formula & symmetry & system & observed & theory & remark & result \\
\hline
F₂SeTh & Pmmn, #59 & - & - & SevenNet-0+D3(BJ) (machine-learned potential) & - & volume 17.4 Å³ per atom \\
Mo₂NiRu & I4/mmm, #139 & - & - & r²SCAN & - & density of states within about 0.2 eV of the Fermi level 0.502 states/eV per atom; mean Fermi velocity 6.639 10⁵ m/s; Drude plasma energy (mean over directions) 6.837 eV; Drude plasma energy (in the basal plane) 7.221 eV; Drude plasma energy (along c) 5.995 eV; resistivity times mean free path, ρλ (mean over directions) 7.795 10⁻¹⁶ Ω m² \\
K₂MgNa₂P₄Zn₃ & Fmm2, #42 & +1% [100] uniaxial strain & - & PBEsol+U & - & energy relative to the unstrained cell 0.456 meV/atom; uniaxial stress, positive in tension 0.758 GPa \\
BGaP₂ & P4̄m2, #115 & at 4 GPa & - & LC-ωPBE & - & calculated band gap 5.45 eV \\
LaPtI & P-3m1 & +2.25% biaxial strain in the (0001) plane, other dimensions held & - & r²SCAN+D3(BJ) & without LO-TO splitting & top optical phonon 163 cm⁻¹ \\
V₂ZnZr₃ & P4/mmm, #123 & at the lattice parameters of Zr₃Ti₂Zn & - & HSE06 & - & lowest optical phonon at the zone centre (negative if imaginary) -46.64 cm⁻¹ \\
Ag₂GeHgTe₄ & I4̄2m, #121 & - & - & r²SCAN & - & volume 32.3 Å³ per atom \\
BeZn3SeTe2S & Pmm2 & - & - & PET-MAD-S 1.6+D3(BJ) (machine-learned potential) & - & volume 22.8 Å³ per atom \\
Ga₂In₃P₂Sb₃ & R3m, #160 & - & - & GGA-PBEsol & - & elastic constant C44 21.54 GPa; Poisson's ratio (Hill average) 0.304; Vickers hardness (empirical estimate) 3.422 GPa; longitudinal speed of sound in a polycrystal 3.899 km/s; transverse speed of sound in a polycrystal 2.068 km/s; elastic Debye temperature 225.2 K \\
AlGaMgO₄ & Imma, #74 & - & - & BEEF-vdW & - & calculated band gap 3.86 eV \\
Ba₂LaNbO₆ & I4/m, #87 & -0.8% [100] uniaxial strain & - & HSE06 & without LO-TO splitting & top optical phonon 785 cm⁻¹ \\
hcp Ba & P63/mmc & started as hcp & Ba (Im-3m): transverse speed of sound 1.28 km/s; Ba (bcc (A2), Im-3m): shear modulus 4.8 GPa (298 K); Ba (bcc, Im-3m): Young's modulus 13 GPa, Poisson's ratio 0.28 (polycrystal, derived from measured elastic moduli), longitudinal speed of sound 2080 m/s (293 K) & PET-OMAD-S (machine-learned potential) & - & shear modulus (Hill average) 4.36 GPa; Young's modulus (Hill average) 10.72 GPa; energy relative to the bcc structure -0.65 meV/atom; Poisson's ratio (Hill average) 0.230; longitudinal speed of sound in a polycrystal 1.783 km/s; transverse speed of sound in a polycrystal 1.056 km/s \\
CGaOSc & R3̄m, #166 & - & - & HSE06 & - & calculated band gap 1.39 eV \\
Ca2HfZrO6 & C2/m & - & - & r²SCAN+D3(BJ) & - & mean electron mass 0.76 electron masses \\
Cl₆InLuTl₂ & R3, #146 & - & - & DD-PBE0 & - & calculated band gap 5.13 eV \\
GeP₂Sr & I4̄2d, #122 & - & - & r²SCAN & - & hole mass (harmonic mean over directions) 0.356 m_e \\